Computed values

skutterudite Sn3Ir2S3 was studied in DFT (r2SCAN), where its bulk modulus equals 114 GPa.
Sr5Ge3 (space group I4/mcm) was studied in r2SCAN+rVV10, where its volume equals 32.4 Å³/atom. Measurements on Sr5Ge3 (I4/mcm) find a volume of 32.61 Å³/atom (298 K, diffraction).
Within RPBE, a (100) slab of orthorhombic Ni4Nb2O9 (space group Pbcn) is found to have an adsorption energy of H by RPBE of -0.62 eV, an adsorption energy of S by RPBE of 0.57 eV and an adsorption energy of H less that of S by RPBE of -1.19 eV.
Within r2SCAN+rVV10, tetragonal Au6InAl2 (space group I4/mmm) is found to have a bulk modulus of 140 GPa.
A (11-20) slab of rhombohedral MgZr3Ni8 (space group R3m) (no spin) was studied in DFT (r2SCAN), where its surface energy equals 2.19 J/m2.
Within r2SCAN+rVV10, a (111) slab of monoclinic SrGa4O7 (space group C2/c) is found to have a surface energy of 1.16 J/m2.
orthorhombic Ta3GaC (space group Cmcm) was studied in DFT (r2SCAN), where its mean linear thermal expansion at 300 K in the full quasi-harmonic approximation by r2SCAN equals 6.4 10⁻⁶/K and its share of the positive part of the expansion at 300 K that modes with a negative Grüneisen parameter cancel, by r2SCAN equals 0.00 %.
Within DFT (r2SCAN), a (001) slab of orthorhombic BaCaSn (space group Pnma) is found to have a surface energy of 0.60 J/m2.
triclinic Ag8AlAs7Se16 (space group P-1) was studied in r2SCANh, where its formation energy equals -0.17 eV/atom.
Within DFT (r2SCAN), rhombohedral Hf16Mo16C31S (space group R3m) (no spin) is found to have a density of 10.78 g/cm³, a cohesive energy of 7.25 eV/atom and a states at Fermi level of 0.208 per eV per atom.
α-TiCu4 was studied in DFT (r2SCAN), where its mean surface energy of the equilibrium shape equals 1.906 J/m², its flatness of the equilibrium shape equals 1, its elongation of the equilibrium shape equals 1.01, its sphericity of the equilibrium shape equals 0.94 and its formation energy of a 5 nm particle equals 0.103 eV per atom.
Within DFT (r2SCAN), orthorhombic Hf3PdC (space group Cmcm) is found to have a shear modulus of 80 GPa and a Young's modulus of 207 GPa.
Within DFT (r2SCAN), NaCu4Al8 (space group I4/mmm) (no spin) is found to have a volume of 14.9 Å³/atom.
Within hybrid DFT (HSE06), triclinic Fe5(PO4)4 (space group P-1) is found to have a computed band gap of 1.07 eV.
BaSrPrNbO6 (space group P-1) was studied in HSEsol, where its density equals 6.12 g/cm³ and its energy above competing phases equals 26 meV/atom.
tetragonal Ag2BeGeSe4 (space group I-4) was studied in r2SCAN+rVV10, where its density equals 5.62 g/cm³, its energy above competing phases equals 12 meV/atom and its cohesive energy equals 3.53 eV/atom.
A (041) slab of orthorhombic BaFeF4 (space group Cmc21) was studied in DFT (r2SCAN) (remark: may be polar), where its surface energy equals 0.50 J/m2.
Mg8CoPd40Sb7 (space group I4/mmm) was studied in DFT (r2SCAN) (remark: the magnetic order is undecided), where its largest atomic moment equals 2.34 μB, its magnetisation equals 0.04 T and its size of the spin polarisation at Fermi level equals 1 %.
Within DFT (PBEsol), Pr2Ni3Ga (space group R-3m) (remark: 4f moments left out) is found to have a net magnetic moment of 0.00 μB/atom.
Within DFT (r2SCAN), Ti6In2O (space group Fm-3m) is found to have a net magnetic moment of 0.00 μB/atom.
Within DFT (r2SCAN), the (10-11) surface of Pt2Si (space group P-62m) is found to have a surface energy of 1.58 J/m2.
A (10-17) slab of rhombohedral KZrS2 (space group R-3m) was studied in DFT (r2SCAN), where its work function equals 1.99 eV.
Within r2SCAN+rVV10, a (101) slab of orthorhombic ThWSi2 (space group Pnma) is found to have a work function of 3.51 eV.
monoclinic BaBi2O4 (space group C2/m) was studied in r2SCAN, at 0 K, by one route, where its spontaneous polarisation equals 0 μC/cm².
pyrochlore Sm2Hf2O7 was studied in DFT (r2SCAN) (remark: 4f levels left out), where its computed band gap equals 4.18 eV.
pyroxene CaZnGe2O6 was studied in r2SCAN+U, scaled to measurement, where its energy of Mn²⁺'s emission from r2SCAN+U equals 1.84 eV.
triclinic PdGa7Al8Sb16 (space group P1) was studied in DFT (PBEsol), where its formation energy equals -0.09 eV/atom.
Within hybrid DFT (HSE06), MnSn2O6 (space group P42/mnm) is found to have a volume of 11.0 Å³/atom.
cubic V2TcRu (space group Fm-3m) was studied in DFT (r2SCAN), where its bulk modulus equals 260 GPa.
Within r2SCANh, monoclinic Mg18Hg17InS36 (space group C2) is found to have a net magnetic moment of 0.00 μB/atom.
The (10-10) surface of GdFe4B (space group P6/mmm) was studied in DFT (r2SCAN), where its surface energy equals 2.09 J/m2.
Within DFT (r2SCAN), cubic MgNi2Ga (space group Fm-3m) (no spin) is found to have a computed band gap of 0.00 eV.